DFT results

1. marcasite-type RuSb2 in Pnnm: optB88-vdW V/N 22.0 Å³/atom; vs experimental value: volume 21.05 Å³/atom (diffraction)
2. lanthanum calcium oxoborate in Cm: AM05 lattice parameter a 8.136 angstrom, b 16.034 angstrom, c-axis length 3.619 angstrom, crystallographic angle β 101.41 °; vs experimental value: a = 8.168, b = 16.081, c = 3.63 Å (X-ray diffraction, on the paper's own axes)
3. kyawthuite (BiSbO4) in C2/c: PBE0 (remark: the highest of several in any direction) ωLO(q → 0) 775 cm-1
4. lithium nickel phosphate in Pnma: r2SCAN+rVV10 (remark: in its own antiferromagnetic order) magnetic moment per atom 0.00 μB/atom
5. CsCl-type CsI in Pm-3m: r²SCAN lattice parameter a 4.617 angstrom; vs experimental value: a = 4.567 Å (CsCl type, powder, 300 K, X-ray diffraction)
6. uranium(IV) oxide in Fm-3m: r2SCAN, corrected for spin-orbit coupling E_f -3.68 eV per atom; vs experimental value: formation enthalpy -1085 kJ/mol (uraninite, 298.15 K, combustion calorimetry)
7. TmIn3 in Pm-3m: rev-vdW-DF2 V/N 24.0 Å³/atom; vs experimental value: volume 23.72 Å³/atom (diffraction)
8. BaMn2As2 in I4/mmm: DFT-LDA V/N 18.8 Å³/atom
9. barium chromate(V) in R-3m: PBEsol+U (remark: of the electrons alone, at long wavelengths, on the crystal relaxed again in that, with a U of 2.8 eV on Cr) refractive index 2.29, Δn 0.0975
10. argyrodite (Ag8GeS6): r2SCAN+rVV10 E_f -0.22 eV per atom; vs experimental value: formation enthalpy -287.9 kJ/mol (powder, 298 K, EMF with Ag4RbI5 solid electrolyte)
11. cubic rubidium tetrahydridoborate in F-43m: revPBE lattice parameter a 7.261 angstrom
12. bismuth tellurium chloride in P63mc: MS2 V/N 34.4 Å³/atom